Computed values

| Crystal | Space group | Case | Method | Remark | Result | experiment |
|---|---|---|---|---|---|---|
| BiFe₂NaO₆ | R3 | - | AM05 | - | net moment 0.69 μB per atom | - |
| InRuSc₂ | P4/mmm | pressure: 4.5 GPa | MS2 | - | volume 18.4 Å³ per atom | InRuSc2 (P4/mmm) at ambient pressure: volume = 19.23 Å³/atom (293 K, diffraction) |
| BaSiP₂O₈ | C2/m | under uniaxial strain of -3% in the [010] direction, other dimensions fixed | r2SCAN | without LO-TO splitting | top optical phonon 1236 cm⁻¹ | - |
| Al₂Ni₃Ca | P6/mmm | pressure: 4 GPa | HSE06 | without LO-TO splitting | top optical phonon 402 cm⁻¹ | - |
| GaBeB | F4̄3m | - | HSE06 | - | lowest optical phonon at the zone centre (negative if imaginary) 408.5 cm⁻¹ | - |
| Al₄CuW | P4/mmm | - | MACE-MPA-0 (machine-learned potential) | - | energy of formation 0.11 eV per atom | - |
| ZnCu₂Sc₃ | P4/mmm | -1% axial strain in the [110] direction | PBEsol | without LO-TO splitting | top optical phonon 236 cm⁻¹ | - |
| HgCsRbTe | F4̄3m | - | AM05 | - | lowest optical phonon at the zone centre (negative if imaginary) 40.14 cm⁻¹ | - |
| Co₄LuYCa₂Ge₄ | C2/m | - | HSE06 | - | density of states within about 0.4 eV of the Fermi level 0.556 states/eV per atom | - |
| AgGa2AsSe2 | I-4m2 | - | HSE06 | - | computed smallest direct gap 0.886 eV; hole mass (harmonic mean over directions) 0.218 m_e | - |
| gallium niobate | I4̄ | - | optPBE-vdW | - | energy relative to the C2/m structure 121.6 meV/atom | - |
| hexagonal Pd2Ge | P-62m | +5.4% shear strain between [0001] and [11-20] | HSE12 | - | computed band gap 0.00 eV | - |
| RhMoV₆ | Cmmm | - | SevenNet-l3i5 (machine-learned potential) | - | shear modulus (Hill average) 48.25 GPa; Young's modulus (Hill average) 133.7 GPa; Poisson's ratio (Hill average) 0.385; longitudinal speed of sound in a polycrystal 5.848 km/s; transverse speed of sound in a polycrystal 2.528 km/s; elastic Debye temperature 353.9 K | - |
| SnZrHfS₆ | Cm | (001) biaxial strain, ε = -1% | PET-MAD-S 1.6+D3(BJ) (machine-learned potential) | - | energy relative to the unstrained cell 2.307 meV/atom; mean in-plane stress, positive in tension -1.600 GPa | - |
| hcp lutetium | - | (112̄0) biaxial strain, ε = +3% | HSE12 | - | density of states within about 0.2 eV of the Fermi level 1.476 states/eV per atom; mean Fermi velocity 3.470 10⁵ m/s; energy relative to the unstrained cell 10.54 meV/atom; mean in-plane stress, positive in tension 2.108 GPa | - |
| Bi₃SbSe₂Te₄ | R3m | under uniaxial strain of +1.5% in the [11̄00] direction, other dimensions fixed | r2SCAN+D3(BJ)-ATM | - | computed band gap 0.70 eV | - |
| LiCuSc2Se4 | I-42m | - | r2SCAN+D3(BJ)-ATM | without LO-TO splitting | top optical phonon 331 cm⁻¹ | - |
| Nb₄MoN₅ | P6̄m2 | - | HSE06 | without LO-TO splitting | top optical phonon 641 cm⁻¹ | - |
| RhZrTi₂ | P4/mmm | - | vdW-DF3-opt2 | - | volume 16.9 Å³ per atom | - |
| AlBNP | Pmc2₁ | - | PET-OMAD-S (machine-learned potential) | - | volume 11.5 Å³ per atom | - |
| IrNiSi4 | R-3m | - | PET-OMAD-S (machine-learned potential) | - | volume 14.2 Å³ per atom | - |
| LaLiSTe | P3m1 | - | HISS | - | elastic constant C13 22.96 GPa; elastic constant C33 46.18 GPa; elastic constant C44 11.97 GPa; Poisson's ratio (Hill average) 0.303; longitudinal speed of sound in a polycrystal 3.741 km/s; transverse speed of sound in a polycrystal 1.988 km/s | - |
| Al₂InAs₃ | I4̄m2 | - | r2SCAN | - | volume 24.6 Å³ per atom | - |
| SrMgIn2 | Fm-3m | - | MACE-MPA-0 (machine-learned potential) | - | volume 28.0 Å³ per atom | - |
| AuAgCs₂Te₂ | P6̄m2 | under uniaxial strain of +1% in the [0001] direction, other dimensions fixed | r2SCAN | - | energy relative to the unstrained cell 0.386 meV/atom; uniaxial stress, positive in tension 0.330 GPa | - |
| chalcopyrite ZnSnAs2 | I-42d | - | vdW-DF-C09 | - | volume 25.5 Å³ per atom | volume = 25.04 Å³/atom (diffraction) |
| RuLu₂Ca | P4/mmm | at the lattice parameters of CaY₂Ru | LAK | - | density of states within about 0.2 eV of the Fermi level 0.554 states/eV per atom | - |
| chalcopyrite MgSiAs2 | I-42d | - | AM05 | - | computed smallest direct gap 1.312 eV | optical gap = 1.83 eV (at an unstated temperature) |
| 2H-tungsten diselenide | - | [112̄0], [0001] shear strain component = +3% | evGW@r2SCAN | - | computed band gap 1.52 eV | WSe2 (P63/mmc): band gap = 1.2 eV (n-type) |
| MoWTaHf | Pmmm | - | rSCAN | - | energy of formation 0.01 eV per atom | - |
| RhAl | P2/m | - | PBEsol | - | density of states within about 0.2 eV of the Fermi level 0.593 states/eV per atom; Drude plasma energy (mean over directions) 4.653 eV; resistivity times mean free path, ρλ (mean over directions) 11.42 10⁻¹⁶ Ω m² | - |
| CaSrB₄C₄ | I422 | - | PBEsol | - | longitudinal speed of sound in a polycrystal 8.979 km/s; transverse speed of sound in a polycrystal 5.415 km/s; elastic Debye temperature 801.0 K | - |